First-principles data

Rb2PtS2 in Immm; r²SCAN+rVV10; cell volume per atom 25.8 Å3/atom; vs expt.: volume = 26.33 Å³/atom (diffraction)
cubic perovskite sodium magnesium trifluoride; DFT-PBEsol; heat of formation -3.19 eV atom⁻¹; vs expt.: NaMgF3 (Pnma): formation enthalpy = -1716 kJ/mol (298 K)
LiAsTeS in P21/m, temperature: 300; Boltzmann equation in PET-MAD (on a structure that the potential relaxed and DFT didn't); mean lattice thermal conductivity κL at 300 K (BTE, machine learning potential) 2.90 W/m-K; maximum directional lattice thermal conductivity κ_lat at T = 300 K (BTE with MLIP force constants) 6.00 W/m-K; Boltzmann-transport lattice thermal conductivity κl along the poorest-conducting direction at 300 K from a machine-learned force field 1.00 W/m-K; ratio of maximum to minimum directional lattice thermal conductivity at 300 K from the Boltzmann transport equation with a machine learning interatomic potential 6.01; orientation-averaged phonon thermal conductivity at 300 K excluding phonon-isotope scattering (BTE with MLIP force constants) 3.00 W/m-K; mean frequency-normalised phonon linewidth at 300 K from MLIP-based Boltzmann transport 1.8 %
Cs2AgInAs2 in Pmma, No. 51; r²SCAN+rVV10; magnetic moment per atom 0.00 μB per atom
KPbP in P63mc, No. 186; DFT-HSE06; calculated bandgap 0.94 eV
YOs4B4 in P42/n, No. 86; DFT-r2SCAN; mass per unit volume 13.13 g/cm³; energy relative to competing phases -8 meV per atom; cohesive energy 7.25 eV atom⁻¹; D(EF) 0.77 per eV per atom
Ca2Mg4Ta3N9 in P1, No. 1; DFT-r2SCAN; magnetic moment per atom 0.00 μB per atom
TiPdP in P-62m, No. 189; DFT-r2SCAN; G 79 GPa; Young modulus 207 GPa
ZnTi2Se4 in Fd-3m; DFT-r2SCAN; max. atomic moment 0.85 Bohr magnetons; modulus of the electron spin polarization P(EF) 98 %
VNBr2 in C2/m, No. 12; HSE06+D3; magnetic moment per atom 0.00 μB per atom
ThI3F in C2/m, No. 12; rev-vdW-DF2; heat of formation -1.98 eV atom⁻¹
barium zirconium borate in R-3, No. 148; DFT-HSE06; calculated minimum vertical gap between the valence and conduction bands 6.05 eV
cubic Sr2CrSbO6; r²SCAN+rVV10; heat of formation -2.63 eV atom⁻¹
MnRhSi in Pnma, No. 62; DFT-r2SCAN; max. atomic moment 3.76 Bohr magnetons; magnetization 1.07 T; modulus of the electron spin polarization P(EF) 7 %
MgNi6 in R-3, No. 148; DFT-r2SCAN; cell volume per atom 11.3 Å3/atom
zinc tin nitride in Pmc21, No. 26; DFT-HSE06; calculated bandgap 1.29 eV
monoclinic iron(III) phosphate; a learned potential, Reuss's bound at 300 K, on a structure that the potential relaxed and DFT didn't; KR (300 K, MLIP) 52.1 GPa; vs expt.: FePO4 (P3121): bulk modulus = 24.2 GPa (high-pressure neutron powder diffraction)
MgBe5P4 in R3m, No. 160; DFT-r2SCAN; mass per unit volume 2.32 g/cm³; cohesive energy 3.84 eV atom⁻¹
PrNiO3 perovskite in Pnma, No. 62; DFT-r2SCAN (remark: 4f moments left out); max. atomic moment 0.98 Bohr magnetons; magnetization 0.21 T; modulus of the electron spin polarization P(EF) 100 %; energetic preference for ferromagnetism over the lowest-lying alternative ordering 14 meV per magnetic atom
PH4Cl in P63mc; r²SCAN+D4; magnetic moment per atom 0.00 μB per atom
GeAsTe in P-3m1, No. 164; r²SCAN+D4; cell volume per atom 25.9 Å3/atom
NaLi(BF4)2 in C2/m; DFT-PBE; calculated minimum vertical gap between the valence and conduction bands 7.99 eV
YMg2Co2 in Cmcm, No. 63; DFT-r2SCAN; cell volume per atom 19.3 Å3/atom
Ca2AsI in R-3m, No. 166, spin-unpolarized; DFT-r2SCAN; mass per unit volume 3.77 g/cm³; cohesive energy 3.72 eV atom⁻¹
Ge2TeI2 in R-3m, No. 166; r²SCAN+rVV10; magnetic moment per atom 0.00 μB per atom
MnO2 in P-3m1; r²SCAN+U; heat of formation -1.76 eV atom⁻¹; vs expt.: MnO2 (TiO2 type): formation enthalpy = -1.8 eV/atom
Sc2Cu in I4/mmm, No. 139; DFT-PBE; calculated bandgap 0.00 eV
Lu3InO6 in R3, No. 146; DFT-HSE06; calculated bandgap 5.00 eV
EuZr4S5 in P63/mmc, No. 194; DFT-r2SCAN; G 76 GPa; Young modulus 189 GPa
K2PH2 in Imm2, No. 44; DFT-r2SCAN; magnetic moment per atom 0.00 μB per atom
ScCrF5 in P-1, No. 2, double counting: following, kelvin: 600; PBEsol+DMFT at 600 K, paramagnetic; gap in the paramagnetic DMFT spectral function 3.5 eV; largest long-lived local moment along one axis in paramagnetic DMFT 3.9 Bohr magnetons; maximum DMFT instantaneous local moment √⟨m_z²⟩ 3.95 Bohr magnetons
ScPtAs in F-43m; DFT-r2SCAN; heat of formation -1.25 eV atom⁻¹